Simulation summary

compound	space group	system	functional	atomic volume [A^3/atom]	lab value
Mn₂FeCo	Pmm2, No. 25	uniaxial strain ε = +2% along [001]	MACE-MPA-0 (machine-learned potential)	11	-
hexagonal Li₃Sb	P6₃/mmc, No. 194	-	RPBE+D3	19	volume 19.88 Å³/atom (diffraction)
InGaSeTe	Fmmm, No. 69	-	RPBE	32	-
HfZrSi₂O₈	I4̄m2, No. 119	under 10 GPa pressure	WC	10	-